{"compound": "NbMoS3Se", "space_group": "P3m1, No. 156", "system": "pressure: 4.5 GPa", "method": "DFT (LDA)", "density of states within about 0.2 eV of the Fermi energy [states/eV per atom]": 0.425}
{"compound": "ZrTi3Se8", "space_group": "P-4m2, No. 115", "method": "DFT (r2SCAN)", "calculated density [g/cm^3]": 4.954, "mean NN distance [angstrom]": 2.529, "unit cell dimension a [angstrom]": 5.163, "lattice parameter c [angstrom]": 10.90, "mean distance between the selenium site and the 3 closest atoms [angstrom]": 2.577}
{"compound": "CSi7", "space_group": "P-43m, No. 215", "method": "PET-OMat-S (machine-learned potential)", "H_V (empirical estimate) [GPa]": 9.793, "v_L (polycrystal) [km s⁻¹]": 8.740, "S-wave velocity of the polycrystalline material [km s⁻¹]": 5.123, "Debye temperature Θ_D from the average sound velocity [K]": 651.0}
{"compound": "BaSrHf2O6", "space_group": "Pmm2, No. 25", "system": "under uniaxial strain of +2.4% in the [001] direction", "method": "DFT-PBE", "volume [A^3/atom]": 14.8}
{"compound": "In3Ga2AlN6", "space_group": "P3m1, No. 156", "system": "shear strain of +4.5% between the [11-20] and [1-100] directions", "method": "GFN1-xTB (tight binding)", "strain-induced change in total energy [meV/atom]": 3.430, "σ_shear [GPa]": 1.691}
{"compound": "BaSrZr2O6", "space_group": "Amm2, No. 38", "system": "under uniaxial strain of +2.4% in the [001] direction", "method": "DFT (LDA)", "hole effective mass (harmonic mean over directions) [m₀]": 1.425}
{"compound": "RhCo", "space_group": "Fd-3m, No. 227", "method": "MACE-MPA-0 (machine-learned potential)", "G_H [GPa]": 119.8, "E_Hill [GPa]": 304.9, "maximum zone-centre vibrational frequency of the computational cell [1/cm]": 249.3, "energy relative to the ordered R-3m structure [meV/atom]": -0.226, "ν_H": 0.273, "v_L (polycrystal) [km s⁻¹]": 6.091}
{"compound": "cassiterite (tin dioxide)", "system": "biaxial ε_∥ = +0.8%, (001) plane", "method": "HSE06@PBE", "computed E_g (direct) [eV]": 2.640, "experimental value": "unstrained SnO2 (P42/mnm): band gap 3.6 eV (300 K, optical)"}
{"compound": "HfTa3NbC5", "space_group": "I4mm, No. 107", "method": "DFT-PBEsol", "volume [A^3/atom]": 11.2}
{"compound": "thallium antimony telluride", "space_group": "R-3m, No. 166", "method": "DFT (r2SCAN)", "computed E_g (direct) [eV]": 0.334}
{"compound": "SiGe", "space_group": "P63/mmc", "method": "PET-MAD-S 1.6 (machine-learned potential)", "G_H [GPa]": 32.68, "E_Hill [GPa]": 86.80, "relative energy E_rel (reference: P3m1 structure) [meV/atom]": 485.0, "ν_H": 0.328, "v_L (polycrystal) [km s⁻¹]": 5.205, "S-wave velocity of the polycrystalline material [km s⁻¹]": 2.633}
{"compound": "body-centered cubic magnesium", "method": "DFT-PBEsol", "volume [A^3/atom]": 22.4, "experimental value": "Mg (P63/mmc): volume 23.79 Å³/atom (diffraction)"}
{"compound": "PbTi2SnO6", "space_group": "P4/mmm, No. 123", "system": "pressure: 6 GPa", "method": "SevenNet-l3i5 (machine-learned potential)", "remark": "without LO-TO splitting", "highest-frequency Γ mode without LO–TO splitting [1/cm]": 721}
{"compound": "GaSc3O6", "space_group": "R3, No. 146", "method": "AM05", "computed E_g (direct) [eV]": 4.403}
{"compound": "BaLaBi2Sb2", "space_group": "Cm", "method": "PET-OMAD-S (machine-learned potential)", "lowest zone-centre optic mode frequency (negative when imaginary) [1/cm]": 40.26}
{"compound": "silicon carbide", "space_group": "R-3m, No. 166", "system": "under uniaxial strain of -0.8% in the [11-20] direction", "method": "AM05", "strain-induced change in total energy [meV/atom]": 0.973, "σ_uniaxial (tensile > 0) [GPa]": -3.554}
{"compound": "Mg2SnPCl3", "space_group": "P4/mmm", "method": "SevenNet-l3i5 (machine-learned potential)", "lowest zone-centre optic mode frequency (negative when imaginary) [1/cm]": 50.19}
{"compound": "Mg2Zn2S3Se", "space_group": "P1, No. 1", "system": "ordering with P1 symmetry, 50% of pairs unlike", "method": "PET-OMat-S (machine-learned potential)", "volume [A^3/atom]": 22.5}
{"compound": "TaNbTe4", "system": "sheet", "method": "DFT-PBEsol", "unit cell dimension a [angstrom]": 3.627, "cell length b [angstrom]": 6.328, "mean NN distance [angstrom]": 2.777, "vertical height h between the lowest and highest atoms [angstrom]": 3.753}
{"compound": "BaPbNb2O6", "space_group": "I4/mmm", "method": "DFT (r2SCAN)", "volume [A^3/atom]": 13.6}
{"compound": "wurtzite gallium phosphide", "system": "under uniaxial strain of +0.5% in the [1-100] direction", "method": "WC", "m_e* [m₀]": 0.17, "experimental value": "unstrained GaP (F-43m): electron mass 0.254 m_e"}
{"compound": "tantalum diselenide", "space_group": "P63/mmc, No. 194", "method": "LDA+SOC", "density of states within about 0.2 eV of the Fermi energy [states/eV per atom]": 0.771}
{"compound": "TiMoN2", "space_group": "P63/mmc, No. 194", "method": "HSEsol", "computed bandgap energy [eV]": 0.00}
{"compound": "Li3Ag2F5", "space_group": "Immm, No. 71", "system": "biaxial ε_∥ = -1.6%, (001) plane", "method": "DFT-PBEsol", "m_e* [m₀]": 0.90}